crystal; space group; system; functional; remark; result; experiment
TlGaTe2; P3m1, trigonal; -; r2SCAN+rVV10; -; volume 33.4 A^3/atom; TlGaTe2 (I4/mcm): volume 30.48 Å³/atom (diffraction)
ZrS2; R-3m, rhombohedral; under biaxial strain of -0.5% in the (0001) plane; r2SCAN+D3(BJ); -; lowest ω_opt(Γ) (< 0 if imaginary) 20.72 cm-1; -
Li4AuI2Cl; P2/m, monoclinic; -; DFT-PBEsol; -; K0 27 GPa; -
Ba2Hg3Ga; Pmm2, orthorhombic; -; DFT-PBEsol; -; "density 8.884 g cm⁻³; average nearest-neighbour interatomic distance 3.069 Å; unit-cell parameter a 4.074 Å; length of lattice vector b 4.953 Å; c 8.764 Å; mean Hg-site bond distance (CN = 3) 2.915 Å"; -
ordered SnSb1.5As1.5; Fmm2, orthorhombic; -; PET-MAD-S 1.6 (machine-learned potential); doubtful: the cell and its end members may not have kept one structure; E_mix (ref. SnSb3 and SnAs3, both Pmm2) -16.18 meV/atom; -
BaPb2Te3; Immm; -; PET-OMat-S (machine-learned potential); -; volume 38.5 A^3/atom; -
Si2Al3; R-3m; -; SevenNet-0 (machine-learned potential); -; volume 15.5 A^3/atom; -
ordered GeAl0.5Ga1.5O4; P1, triclinic; -; MACE-MPA-0 (machine-learned potential); -; K0 50 GPa; -
ordered Zn0.25Cd0.75S0.25Te0.75; Cm, monoclinic; -; Stillinger-Weber (force field); -; volume 30.0 A^3/atom; -
Sr2CdAsSb; Cmc2_1, orthorhombic; -; DFT-r2SCAN; -; calculated band gap 0.74 eV; -
CsKSe; F-43m; -; r2SCANh; -; calculated smallest valence-to-conduction band gap at the same k-point 3.117 eV; -
Co2AlSi; Fm-3m, cubic; under biaxial strain of +0.8% in the (110) plane; PBEsol+DMFT; -; calculated band gap 0.00 eV; -
RbScMnCl6; P312, trigonal; -; DFT-r2SCAN; -; magnetic moment per atom 0.56 μB per atom; -
CaReBr5Cl; P1, triclinic; -; DFT-r2SCAN; not the ground state; max. atomic spin moment ms 2.074 μ_B; -
Zn2TiSnO6; R3, rhombohedral; -; SevenNet-l3i5+D3(BJ) (machine-learned potential); -; volume 10.9 A^3/atom; -
CsGeSeS2; P1; -; DFT-PBEsol; -; "average high-frequency dielectric constant 5.261; zero-frequency electronic refractive index (directional average) 2.294"; -
MgPd5P; P4/mmm, tetragonal; -; DFT-r2SCAN; -; resistivity ρ at 300 K 11.0 uOhm cm; -
YScZn2; P4/mmm, tetragonal; -; PET-MAD-S 1.6 (machine-learned potential); -; "Voigt–Reuss–Hill shear modulus 37.20 GPa; Young's modulus (Voigt–Reuss–Hill average) 94.31 GPa; elastic stiffness coefficient c11 102.3 GPa; elastic stiffness coefficient c12 53.22 GPa; elastic stiffness coefficient c13 47.47 GPa; elastic stiffness coefficient c33 108.0 GPa"; -
ordered Mg0.75Zn0.25O; P-6m2, hexagonal; uniaxial strain ∥ [11-20]: +2%; rigid-ion Morse (force field); -; volume 11.2 A^3/atom; -
Sr2PdAg; R3m, rhombohedral; -; DFT-PBEsol; -; "elastic stiffness coefficient c13 9.72 GPa; elastic stiffness coefficient c33 22.15 GPa; elastic stiffness coefficient c44 6.12 GPa; ν_VRH 0.336; longitudinal acoustic velocity (polycrystalline average) 2.739 km/s; transverse sound velocity vt of the polycrystalline aggregate 1.360 km/s"; -
SrGaH5; F-43m, cubic; -; PET-OMAD-S+D3(BJ) (machine-learned potential); without LO-TO splitting; highest optical phonon frequency at Γ 1858 cm-1; -
Zr2CdZn6; P6/mmm, hexagonal; -; DFT-HSE06; -; calculated band gap 0.00 eV; -
CaYZn2Ge2; P-3m1, trigonal; -; DFT-r2SCAN; -; "density of states within about 0.2 eV of the Fermi energy 0.329 states/eV per atom; Voigt–Reuss–Hill shear modulus 49.51 GPa; Young's modulus (Voigt–Reuss–Hill average) 119.9 GPa; elastic stiffness coefficient c11 175.6 GPa; elastic stiffness coefficient c12 40.54 GPa; elastic stiffness coefficient c13 33.11 GPa"; -
L12 TiCo3; Pm-3m; +1.2% biaxial strain in the (110) plane; DFT-PBEsol; -; calculated band gap 0.00 eV; -